Crystal, Space group, System, Method, Remark, Result, experimental value
TiPt2S2Se4, P3m1, "(0001) biaxial strain, ε = -0.5%", r²SCAN-L, -, density of states within about 0.2 eV of the Fermi level 0.213 states/eV per atom, -
r-BN, R3m, -, r²SCAN+rVV10, -, lowest optical phonon at the zone centre (negative if imaginary) 761.8 cm⁻¹; mean lattice thermal conductivity at 300 K 260.1 W/(m K); mean lattice thermal conductivity at 300 K with a single isotope of each element 324.0 W/(m K), "BN (cubic, F-43m): thermal conductivity 6 W/(cm K), or 600 W/(m K) (polycrystal)"
Hf4RuAl, I422, -, PET-OMat-S (machine-learned potential), -, lowest optical phonon at the zone centre (negative if imaginary) 41.09 cm⁻¹, -
BaHgSbH, P4/nmm, -, PET-MAD-S 1.6 (machine-learned potential), -, volume 25 Å³/atom, -
MgAgAs-type ScAuSn, -, -, HSE06, doubtful: it includes the strain energy of another functional's geometry, energy of formation -0.8 eV/atom, -
Ni3Rh, Pm-3m, -, LDA, -, density of states within about 0.2 eV of the Fermi level 1.795 states/eV per atom; mean Fermi velocity 2.302 10⁵ m/s; spin polarisation near the Fermi level -42.74 %; largest spin moment on one atom 0.657 μB, -
InGaSc2N4, R3m, in the InGaAl2N4 lattice, PBEsol, -, static permittivity 11, -
B2Al2PAs3, Cm, -, r²SCAN, doubtful, mean electron mass 0.26 m_e, -
MgSrNF, R3m, -, EV93, doubtful, hole mass (harmonic mean over directions) 1.081 m_e, -
PbF3, Fm-3m, -, DD-RSH-CAM, -, theoretical smallest direct gap 5.982 eV, -
InBiO4, Cmmm, "(001) biaxial strain, ε = -1.5%", r²SCAN, -, "energy relative to the unstrained cell 4.454 meV/atom; mean in-plane stress, positive in tension -3.607 GPa", -
Cd4SiGeO8, F-43m, -, PBEsol, -, lowest optical phonon at the zone centre (negative if imaginary) 54.72 cm⁻¹; birefringence (extraordinary less ordinary index) 0.000, -
Cs3RbS2, P-4m2, -, HSE06, -, theoretical band gap 2.7 eV, -
PbWF6, R-3, -, SevenNet-0 (machine-learned potential), -, shear modulus (Hill average) 7.18 GPa; Young's modulus (Hill average) 17.46 GPa; elastic constant C11 16.45 GPa; elastic constant C12 0.49 GPa; elastic constant C13 12.52 GPa; elastic constant C33 32.97 GPa, -
Bi2TaNbO8, P2, -, r²SCAN, without LO-TO splitting, top optical phonon 757 cm-1, -
La2FeZnO6, R-3, at 10 GPa, PBEsol+SOC, -, net moment 0.2 μB/atom, -
VW2CN2, C2, P = 15 GPa, r²SCAN+D3(BJ)-ATM, -, volume 9 Å³/atom, -
Pb2Sn2Te3Se, Cm, -, PBEsol, -, elastic Debye temperature 207.7 K, -
B3As2Sb, P-4m2, -, PBE0+SOC, -, theoretical smallest direct gap 1.865 eV, -
TiAg2, Cmmm, -, PET-OMat-S (machine-learned potential), -, lowest optical phonon at the zone centre (negative if imaginary) 84.19 cm⁻¹, -
AgGeBi, P3m1, -, HSE06, doubtful: the cell's symmetry or starting geometry may have kept it from a lower structure, energy of formation 0.3 eV/atom, -
MnPtBr6, R-3, -, vdW-DF-cx, not the ground state, net moment 0.6 μB/atom, -
Ga6Se5S, P3m1, P = 1.5 GPa, HISS, -, theoretical band gap 2.0 eV, -
Sr2Cu, I4/mmm, -, HSE06, -, lowest optical phonon at the zone centre (negative if imaginary) 55.54 cm⁻¹, -
Ag2CdSnSe2S2, Pm, -, HSE06, -, volume 27 Å³/atom, -
ZrTaFe2, P4/mmm, -, r²SCAN, -, energy of formation 0.0 eV/atom, -
InAl2P3, I-4m2, -, r²SCAN, without LO-TO splitting, top optical phonon 439 cm-1, -
Li2MgHgF6, R3, -, PBEsol, without LO-TO splitting, top optical phonon 436 cm-1, -
HfSn3SSe7, P3m1, -, r²SCAN+D3(BJ), -, lattice constant a 3.785 Å; lattice constant c 24.77 Å; density 6.047 g/cm³; mean distance to the nearest neighbour 2.678 Å, -
wurtzite GaP, P63mc, +1.5% biaxial strain in the (11-20) plane, r²SCAN, -, static permittivity 11, "unstrained GaP (zincblende, F-43m): static permittivity 11.1 (300 K)"
TaNbPd2, P4mm, in the TaVPd2 lattice, r²SCAN, -, mean distance to the nearest neighbour 2.638 Å; mean distance from the Nb site to its 14 nearest neighbours 2.906 Å, -
C49 hafnium disilicide, Cmcm, -, PET-OMAD-S (machine-learned potential), -, volume 16 Å³/atom, volume 16.23 Å³/atom (diffraction)